Within r²SCAN, ThLi2O3 [C2/c] is found to have a crystallographic density D_x of 5.71 g/cm³, an E_hull (compound itself excluded from the hull) of 186 meV per atom and a crystal binding energy relative to isolated atoms of 5.84 eV/atom.

Within r²SCAN+U, CrVO3 [P21/m] is found to have a volume per atom of 9.9 Å^3/atom.

Within r²SCAN, yttrium orthoaluminate [Pnma] is found to have a volume per atom of 10.2 Å^3/atom. In experiments on YAlO3 (P63/mmc), the volume is 12.34 Å³/atom (diffraction).

Within r²SCAN, SrZnC2O6 [P-421m] is found to have a magnetic moment of 0.00 Bohr magnetons per atom.

Within r²SCAN, Co2Be3S5 [I-4m2] is found to have a largest atom-resolved magnetic moment of 2.15 μB, a magnetization of 0.00 T and an energy by which FM order is favored over the best competing order of -190 meV per magnetic atom.

Within r²SCAN, SrCsAs [P4/nmm] is found to have a crystallographic density D_x of 3.94 g/cm³ and a crystal binding energy relative to isolated atoms of 2.79 eV/atom.

Within r²SCAN, tetragonal CoLa2O4 [I4/mmm] is found to have a volume per atom of 13.6 Å^3/atom. As measured, CoLa2O4 (Cmce) has a volume of 13.50 Å³/atom (diffraction).

FeMnLaO6 [P312] was studied in r²SCAN+U, where its theoretical energy band gap equals 1.25 eV.

antifluorite Li2Te [Fm-3m] (partner: Li(001), face: (1 1 0)) was studied in r²SCAN, where its work of adhesion at the interface with Li(001) calculated with the r2SCAN functional equals 0.41 J m⁻².

Sr2BaSiO5 [I4/mcm] was studied in r²SCAN, where its crystallographic density D_x equals 5.22 g/cm³, its E_hull (compound itself excluded from the hull) equals 5 meV per atom and its crystal binding energy relative to isolated atoms equals 5.94 eV/atom.

Within r²SCAN, SrSiO4H2 [P4bm] is found to have a crystallographic density D_x of 3.47 g/cm³ and a crystal binding energy relative to isolated atoms of 5.21 eV/atom.

MnNdSiH [P4/nmm] was studied in r²SCAN, where its volume per atom equals 16.2 Å^3/atom.

lithiated spinel lithium manganese(III) oxide was studied in r²SCAN+U, where its lattice mismatch strain on Fe(001) (best symmetry-preserving match) equals 1.4 %.

Within r²SCAN+U, WCr3O6 [R-3] is found to have a magnetic moment of 1.20 Bohr magnetons per atom.

Within GGA-PBE, MnKSb [P4/nmm] is found to have a largest atom-resolved magnetic moment of 3.90 μB, a magnetization of 0.00 T and an energy by which FM order is favored over the best competing order of -347 meV per magnetic atom. As measured, MnKSb (P4/nmm) has an ordered moment of 4.1 μB (powder, for Mn, 11 K, neutron diffraction).

Within r²SCAN, PtFe6MnN2 [Fm-3m] is found to have a crystallographic density D_x of 9.02 g/cm³, an E_hull (compound itself excluded from the hull) of 97 meV per atom, a crystal binding energy relative to isolated atoms of 4.79 eV/atom and a D(E_F) of 0.64 per eV per atom.